First-principles data

HSE06 run on trigonal Cd3SSeTe (P3m1, #156), (11-20) surface plane, 8.8 Å thick film finished: computed band-gap energy = 2.2 eV
MEAM (force field) run on eta-TiNi3 finished: V/N = 12 Å^3/atom; vs observed: volume = 11.67 Å³/atom (diffraction)